Simulation summary

According to hybrid DFT (HSE06), an ultrathin sheet of HfSSe in P3m1, No. 156 (2 layers) (remark: doubtful) has an ionization potential of 6.23 eV. At the DFT (PBEsol) level, the scheelite SrWO4(001) surface in I41/a, No. 88 (8.9 Å film) shows an ionization potential of 7.25 eV. At the DFT (LDA) level, the (110) surface of zinc-blende GaSb in F-43m (13.0 Å film) shows an ionization potential of 4.57 eV. Experimentally, the (110) surface of GaSb (F-43m) has an ionisation energy of 4.76 eV (single crystal, (110) face, photoelectric threshold). According to HSE06@PBE, the ordered Mg0.5Zn0.5Se(11-20) surface in R3m, No. 160 (8.3 Å film) has an ionization potential of 6.64 eV. At the DFT (PBE) level, the LuYO3(11-20) surface in P3m1, No. 156 (3.6 Å film) shows an ionization potential of 4.72 eV. At the DFT (PBE) level, the (11-20) surface of Cd2SSe in P3m1 (8.6 Å film) shows an ionization potential of 5.97 eV. According to revPBE+D3, the antifluorite Na2S(110) surface (11.6 Å film) has an ionization potential of 4.41 eV. According to HSE06@PBE, a sheet of B2O3 in R-3c (1 layer) has an ionization potential of 8.66 eV. According to rSCAN, an ultrathin sheet of MoSeTe (remark: doubtful) has an ionization potential of 5.01 eV. According to HSE06@PBE, the wurtzite AlN(11-20) surface in P63mc, No. 186 (4.7 Å film) has an ionization potential of 6.25 eV. Experimentally, AlN (P63mc) has an ionisation energy of 9.5 eV (air-exposed epitaxial film, unchanged after sputter and anneal, synchrotron ARUPS). At the r2SCAN+rVV10 level, the (110) surface of AlSb in F-43m (13.1 Å film) shows an ionization potential of 5.09 eV. As measured, it has an ionisation energy of 5.22 eV (single crystal, (110) face, 2e+17 carriers per cm³, 300 K, p-type, photoemission threshold). At the DFT (PBEsol) level, the rock salt MgO(001) surface (16.8 Å film) shows an ionization potential of 5.26 eV. As measured, MgO (Fm-3m) has an ionisation energy of 6.7 eV (MIES). At the HSE06@PBE level, the ordered Ga0.5Al0.5N(11-20) surface in P3m1, No. 156 (6.3 Å film) shows an ionization potential of 6.75 eV. At the DFT (PBEsol) level, the SnGe2Te3(010) surface in Cm, No. 8 (6.4 Å film) shows an ionization potential of 4.65 eV. According to optB88-vdW, a sheet of alpha-GeSe in Pnma (3 layers) has an ionization potential of 4.79 eV. When GeSe (orthorhombic (GeS-type, Pnma)) is measured, the ionisation energy is 5.47 eV (photoemission). According to DFT (PBEsol), the HgSO4(100) surface in Pmn21, No. 31 (9.8 Å film) has an ionization potential of 7.59 eV. According to HSE06@PBE, the Ga2AlN3(11-20) surface in P3m1, No. 156 (9.5 Å film) has an ionization potential of 6.61 eV. According to DFT (PBE), the (11-20) surface of In2PSb in R3m (8.8 Å film) has an ionization potential of 4.71 eV. According to HSE06@PBE, a (110)-oriented surface of sphalerite (ZnS) (5.8 Å film) has an ionization potential of 6.87 eV. Measurements on it find an ionisation energy of 7.5 eV ((110) face, photoemission). At the rSCAN level, the Hg2ZnTe3(010) surface in Imm2, No. 44 (20.6 Å film) shows an ionization potential of 5.21 eV. At the DFT (r2SCAN) level, the Ga2AlAs2Sb(11-20) surface in P3m1, No. 156 (8.3 Å film) shows an ionization potential of 5.17 eV. According to r2SCAN+D3(BJ)-ATM, the SrCl2(100) surface in Pnnm, No. 58 (16.5 Å film) has an ionization potential of 7.75 eV. According to DFT (PBE), the zinc blende Si0.5Sn0.5(110) surface (10.7 Å film, hydrogen-capped) has an ionization potential of 4.56 eV. According to DFT (PBEsol), the (100) surface of ZnCl2 in Pna21 (6.4 Å film) has an ionization potential of 7.40 eV. At the HSE06@PBE level, the ordered In0.5Ga0.5N(100) surface in Pmn21, No. 31 (6.7 Å film) shows an ionization potential of 6.28 eV. At the RPBE level, the ordered Sn0.5Si0.5O2(100) surface in P-421m, No. 113 (4.5 Å film) shows an ionization potential of 7.73 eV. According to PBEsol+D3, the (11-20) surface of BiSb in R3m (6.7 Å film) has an ionization potential of 4.59 eV. At the DFT (PBE) level, the ferroelectric LiNbO3(11-20) surface in R3c, No. 161 (7.7 Å film) shows an ionization potential of 7.26 eV. At the PBE+D3(BJ) level, a sheet of Hf2Sn2S3Se5 in Cm (1 layer) (remark: doubtful) shows an ionization potential of 5.97 eV. According to DFT (PBE), the (010) surface of Ba3P4 in Fdd2 (13.8 Å film) has an ionization potential of 2.84 eV. At the PW91 level, the Ga2AlNP2(100) surface in Imm2, No. 44 (7.2 Å film) shows an ionization potential of 4.96 eV. According to hybrid DFT (HSE06), the rock salt ScN(110) surface in Fm-3m, No. 225 (16.0 Å film) has an ionization potential of 3.80 eV.